Formula & Symmetry & Case & measured & Functional & Remark & Result \\
\hline
Ge₃Si₃P₄As₂ & - & free-standing 2D crystal, both in-plane lattice constants changed by +4% & - & PBE & - & electron affinity 4.0 eV \\
monoclinic YLuSi₂O₇ & C2 & - & - & r2SCAN & - & calculated direct band gap 5.358 eV \\
VSnPtSe6 & P3m1 & - & - & LDA & - & electronic density of states near the Fermi level (within about 0.2 eV) 0.378 states/eV per atom; spin polarisation of the electronic states near the Fermi level 71.66 %; largest local magnetic moment (spin contribution) 1.542 μB \\
tetragonal Sr₂CoTeO₆ & I4/m & - & - & PET-OMat-S (machine-learned potential) & - & softest optical mode frequency at q = 0 (negative if unstable) -40.63 cm-1 \\
monoclinic Mg₅Zn₂O₇ & C2/m & uniaxially strained by +1.5% along [010] & - & PBEsol & without LO-TO splitting & top zone-centre optical mode 571 cm-1 \\
W₃S₄Se₂ & - & free-standing 2D crystal, both in-plane lattice constants changed by +4.5% & - & PW91 & doubtful & ionization potential (IP) 5.1 eV \\
monoclinic Sn₃GeSi₂N₈ & Pm & +1% isotropic strain within the (100) plane & - & HSE06@PBE & - & calculated electronic band gap 2.2 eV \\
trigonal Ge₂ScInS₅ & P3m1 & - & - & rVV10 & - & formation energy from the elements -0.9 eV atom⁻¹ \\
L12 NbZn₃ & Pm3̄m & - & - & PBEsol & - & electronic density of states near the Fermi level (within about 0.2 eV) 0.340 states/eV per atom; mean Fermi velocity ⟨v_F⟩ 5.555 10⁵ m/s; VRH shear modulus G 80.90 GPa; VRH-averaged elastic modulus E 203.3 GPa; elastic constant C11 217.3 GPa; elastic constant C12 100.2 GPa \\
monoclinic Ni₂InSb & P2₁ & - & - & PET-OMat-S (machine-learned potential) & doubtful: it relaxed to a cell whose proportions differ from the given one's by over 8% & softest optical mode frequency at q = 0 (negative if unstable) 46.87 cm-1 \\
monoclinic ReMoO₅ & Cc & under 2 GPa & - & LDA & doubtful: the average over energy may be far from the value at the Fermi level itself, and can even change the other way & electronic density of states near the Fermi level (within about 0.4 eV) 0.362 states/eV per atom \\
AgCrP₂Se₆ & - & free-standing 2D crystal & - & PBEsol & - & electron affinity 4.5 eV \\
RuMoCN & P-6m2 & - & - & MACE-MPA-0 (machine-learned potential) & - & elastic constant C44 49.79 GPa \\
orthorhombic In₅GaN₆ & Pmm2 & - & - & MACE-MPA-0 (machine-learned potential) & - & cell volume per atom 15 Å³/atom \\
rock-salt ZrN & - & - & volume = 11.99 Å³/atom (diffraction) & TPSS & - & cell volume per atom 12 Å³/atom \\
orthorhombic SrCaHf₂O₆ & Imm2 & - & - & HSE06@PBE & - & calculated direct band gap 5.989 eV \\
orthorhombic FePt₂Ni & Pmmm & uniaxially strained by -2.4% along [001] & - & EAM (force field) & - & strain energy 3.372 meV/atom; uniaxial tensile stress (negative in compression) -3.731 GPa \\
rhombohedral TiNbCN & R3m & - & - & PW91 & - & formation energy from the elements -1.3 eV atom⁻¹ \\
tetragonal CuSn₃O₄ & P4/mmm & - & - & LDA & - & electronic density of states near the Fermi level (within about 0.2 eV) 0.504 states/eV per atom; largest local magnetic moment (spin contribution) 0.001 μB \\
tetragonal HgZnCrO₄ & P4₃22 & - & - & PBE+U & - & formation energy from the elements -1.5 eV atom⁻¹ \\
orthorhombic SnSi₅Ge₆ & Pmm2 & uniaxially strained by -1% along [100] & - & GFN1-xTB (tight binding) & - & cell volume per atom 24 Å³/atom \\
trigonal W₂C & P3̄m1 & lattice parameters set to Ta₂C values & - & PBEsol & - & ⟨d_NN⟩ 2.164 Å; mean distance d_avg of the 3 nearest atoms from the W site 2.164 Å \\
triclinic SnSi₃O₈ & P1 & - & - & PBEsol & - & electron effective mass m* 0.86 m0 \\
tetragonal YNbO₄ & P4̄m2 & - & - & PBE & - & formation energy from the elements -2.9 eV atom⁻¹ \\